Q: What does HSE06+BSE give for KNa2PO3S (space group #8) (-1.5% biaxial strain in the (001) plane)?
A: The lowest direct exciton binding energy is 1.141 eV, the optical gap (lowest bright exciton) is 4.948 eV and the refractive index n at 589 nm with electron-hole interaction is 1.811.

Task: estimate the HSE06+BSE result for wolframite-type ScTaO4 (space group P2/c) (-2% uniaxial strain along [100]).
Answer: lowest direct exciton binding energy 0.608 eV, optical gap (lowest bright exciton) 5.240 eV and refractive index n at 589 nm with electron-hole interaction 2.269

Q: What does G0W0+BSE give for strontium dicarbide (SrC2) (space group #12)?
A: The lowest direct exciton binding energy is 0.835 eV and the refractive index n at 589 nm with electron-hole interaction is 1.903.

Task: estimate the HSE06+BSE result for barium metaniobate (BaNb2O6) (space group #12).
Answer: lowest direct exciton binding energy 1.206 eV, optical gap (lowest bright exciton) 4.492 eV and refractive index n at 589 nm with electron-hole interaction 2.052

Task: estimate the HSE06+BSE result for vacancy-ordered double perovskite cesium hexabromohafnate (started as I4/m).
Answer: lowest direct exciton binding energy 1.426 eV, optical gap (lowest bright exciton) 3.400 eV and refractive index n at 589 nm with electron-hole interaction 2.049

Task: estimate the HSE06+BSE result for antimony(III) fluoride (SbF3) (space group #63).
Answer: lowest direct exciton binding energy 0.783 eV, optical gap (lowest bright exciton) 4.412 eV and refractive index n at 589 nm with electron-hole interaction 1.960
Experiment gives SbF3 (Ama2) a refractive index of 1.587 (powder, at 589 nm, least principal value, grain immersion in white light).

Q: What does G0W0+BSE give for MgScAlO4 (space group #160)?
A: The lowest direct exciton binding energy is 0.998 eV, the optical gap (lowest bright exciton) is 5.703 eV and the refractive index n at 589 nm with electron-hole interaction is 1.836.
Experimentally, MgScAlO4 (YbFe2O4 type, R-3m) has a refractive index of 1.7573 (single crystal, at 900 nm, along c, variable angle spectroscopic ellipsometry).

Q: What does HSE06+BSE give for Al2B3N5 (space group #119)?
A: The lowest direct exciton binding energy is 0.372 eV and the refractive index n at 589 nm with electron-hole interaction is 2.115.

Task: estimate the HSE06+BSE result for CsC2O2 (space group #12).
Answer: lowest direct exciton binding energy 3.095 eV

Q: What does HSE06+BSE give for ordered BCl1.5I1.5 (space group #174) (at 0.5 GPa)?
A: The lowest direct exciton binding energy is 2.087 eV and the optical gap (lowest bright exciton) is 2.847 eV.

Q: What does HSE06+BSE give for K2SiCl6 (space group #225)?
A: The lowest direct exciton binding energy is 1.358 eV and the refractive index n at 589 nm with electron-hole interaction is 1.826.

Task: estimate the HSE06+BSE result for ScInPbBr6 (space group #149).
Answer: lowest direct exciton binding energy 0.680 eV, optical gap (lowest bright exciton) 3.083 eV and refractive index n at 589 nm with electron-hole interaction 2.365